compound & space group & system & experiment & theory & mean atomic volume [Å³/atom] \\
\hline
potassium silver zirconium fluoride (KAgZrF$_{6}$) & P312, trigonal & pressure: 5 GPa & - & PET-MAD-S 1.6 (machine-learned potential) & 15.6 \\
scandium niobium sulfide (ScNbS$_{4}$) & P2/c, monoclinic & - & - & r2SCAN meta-GGA & 21.3 \\
Hf2SnNbO8 & Cmm2 & - & - & PET-OMat-S (machine-learned potential) & 12.7 \\
lanthanum magnesium silicide (LaMg$_{2}$Si$_{2}$) & I4/mmm, tetragonal & - & - & SevenNet-l3i5 (machine-learned potential) & 21.7 \\
barium calcium telluride (Ba$_{3}$CaTe$_{4}$) & Cmmm, orthorhombic & (001) in-plane biaxial strain of +2% & - & mBEEF & 42.9 \\
RbLi2Bi & R3m, No. 160 & - & - & PET-OMat-S (machine-learned potential) & 35.0 \\
Ba4SiP & P4/mmm & - & - & r2SCAN+SOC & 40.1 \\
K$_{3}$TeO$_{3}$F$_{3}$ & R3, rhombohedral & - & - & MS0 & 17.5 \\
magnesium beryllium zinc telluride (Mg$_{2}$BeZn$_{3}$Te$_{6}$) & P3m1, trigonal & - & - & r2SCAN+SOC & 29.3 \\
cesium cadmium thallium chloride (CsCdTlCl$_{6}$) & P312, trigonal & - & - & rev-vdW-DF2 & 33.9 \\
K2VI3F & Immm & - & - & GGA-PBEsol & 30.5 \\
ferroelectric LiNbO$_{3}$ & R3c, rhombohedral & - & volume 10.61 Å³/atom (293 K, diffraction) & PET-OMat-S+D3(BJ) (machine-learned potential) & 10.7 \\
ZnGeTeO$_{6}$ & P312, trigonal & - & - & r2SCAN meta-GGA & 10.8 \\
potassium silver thorium sulfide (K$_{2}$Ag$_{2}$ThS$_{4}$) & C2/m, monoclinic & - & - & SevenNet-l3i5 (machine-learned potential) & 25.7 \\
delta-GaSe & P63mc & -1% uniaxial strain along [11-20] & unstrained GaSe (P63mc): volume 24.41 Å³/atom (diffraction) & rVV10 & 25.5 \\
hafnium germanide (HfGe$_{2}$) & Cmcm, orthorhombic & (001) in-plane biaxial strain of -0.75% & unstrained HfGe2 (Cmcm): volume 18.03 Å³/atom (diffraction) & PET-MAD-S 1.6 (machine-learned potential) & 17.6 \\